formula, space group, experiment, method, result
NaBaPtH₃, P6₃/mmc, -, r²SCAN, "highest vibration at Γ, without the longitudinal shift 1759 cm⁻¹"
CaMgTi₂O₆, R3, -, r²SCAN, "highest vibration at Γ, without the longitudinal shift 747 cm⁻¹; strongest Raman line between 120 and 400 cm⁻¹ 343 cm⁻¹; scattering efficiency of the strongest Raman line between 120 and 400 cm⁻¹ 114.0 10⁻⁹ per cm and steradian; scattering efficiency of all the Raman lines between 120 and 400 cm⁻¹, longitudinal ones aside 472.5 10⁻⁹ per cm and steradian; share of the strongest Raman line between 120 and 400 cm⁻¹ in the spectrum's area 14 %"
KNbO₃ (potassium metaniobate), R3, "KNbO3 (orthorhombic perovskite, Amm2): highest zone-centre phonon = 602 cm⁻¹ (ceramic, 300 K, Raman scattering)", r²SCAN, "highest vibration at Γ, without the longitudinal shift 855 cm⁻¹; scattering efficiency of the strongest Raman line between 120 and 400 cm⁻¹ 1076.1 10⁻⁹ per cm and steradian; scattering efficiency of all the Raman lines between 120 and 400 cm⁻¹, longitudinal ones aside 4011.7 10⁻⁹ per cm and steradian; share of the strongest Raman line between 120 and 400 cm⁻¹ in the spectrum's area 12 %"
LiSrP, P6₃/mmc, -, r2SCAN+rVV10, "highest vibration at Γ, without the longitudinal shift 415 cm⁻¹; share of the strongest infrared line in the strength of all 34 %; strength of the strongest infrared line 508 km/mol per formula unit; strength per volume of all the infrared lines 22.87 km/mol per Å³"